Calculated properties

Mg4Ta2Pd3Ir3 in P4/mmm / HSE06 / average volume per atom: 15.5 Å^3/atom
36H-SiC, uniaxial strain ∥ [0001]: +1.5% / r²SCAN / average volume per atom: 10.5 Å^3/atom; vs measured: unstrained SiC (P3m1): volume = 10.33 Å³/atom (diffraction)
ordered HfSi<sub>1.25</sub>Ge<sub>0.75</sub> in Cm / r²SCAN / average volume per atom: 16.8 Å^3/atom
Ni5Cu in P-6m2, -0.75% biaxial strain in the (0001) plane / r²SCAN / average volume per atom: 10.6 Å^3/atom
ordered Ta<sub>0.5</sub>Nb<sub>0.5</sub>Zn<sub>2</sub>Tl in P4/mmm, (110)-plane biaxial strain: -1% / r²SCAN / average volume per atom: 16.9 Å^3/atom
BiAs<sub>2</sub>Te<sub>3</sub> in P-3m1 / SCAN+rVV10 / average volume per atom: 28.2 Å^3/atom
Nb<sub>2</sub>TiWC<sub>4</sub> in P3m1 / MACE-MPA-0 (machine-learned potential) / average volume per atom: 12.7 Å^3/atom
In2Ga5PSb6 in R3m / GGA-PBEsol / average volume per atom: 29.0 Å^3/atom
YSc<sub>2</sub>BN<sub>4</sub> in Pmmm / r²SCAN / average volume per atom: 11.0 Å^3/atom
Mg3HgZnS5 in R3m, +1.5% biaxial strain in the (11-20) plane / r²SCAN / average volume per atom: 23.0 Å^3/atom
Sc<sub>2</sub>Pt<sub>8</sub>Bi in P4/mmm / OFR2 / average volume per atom: 17.0 Å^3/atom
Bi-IV, uniaxial strain ∥ [010]: -1% / GGA-PBEsol / average volume per atom: 30.8 Å^3/atom; vs measured: unstrained Bi (R-3m): volume = 35.39 Å³/atom (diffraction)
InGa2AlSb4 in Ama2 / GGA-PBEsol / average volume per atom: 30.3 Å^3/atom
Sc<sub>4</sub>RhPd<sub>2</sub>Ga in R-3m / r²SCAN / average volume per atom: 17.9 Å^3/atom
Sr2CaLaNi8 in R3m / r²SCAN / average volume per atom: 16.1 Å^3/atom
Sc4InSeS2 in P2/m / HSE06 / average volume per atom: 19.9 Å^3/atom
NbSe in P4/nmm / GGA-PBEsol / average volume per atom: 17.6 Å^3/atom
Y<sub>3</sub>GaO<sub>6</sub> in Cmc2<sub>1</sub> / HSE06 / average volume per atom: 13.2 Å^3/atom
Ba<sub>2</sub>CdAuZn<sub>4</sub> in Pm / PET-MAD-S 1.6 (machine-learned potential) / average volume per atom: 24.4 Å^3/atom
alpha-tetrathiafulvalene (C6H4S4) in P21/c, at 1.5 GPa / rVV10 / average volume per atom: 12.6 Å^3/atom; vs measured: C6H4S4 (P21/c) at ambient pressure: volume = 14.38 Å³/atom (290 K, diffraction)
MoNiCu5 in Cm / PET-OMat-S (machine-learned potential) / average volume per atom: 12.3 Å^3/atom
CoMnVS<sub>4</sub> in Cm, uud state / GGA-PBEsol / average volume per atom: 13.3 Å^3/atom
BaSrZn2Si2 in P-6m2 / r²SCAN / average volume per atom: 25.3 Å^3/atom
Sr<sub>2</sub>OSe in P4/nmm / HSE06 / average volume per atom: 24.9 Å^3/atom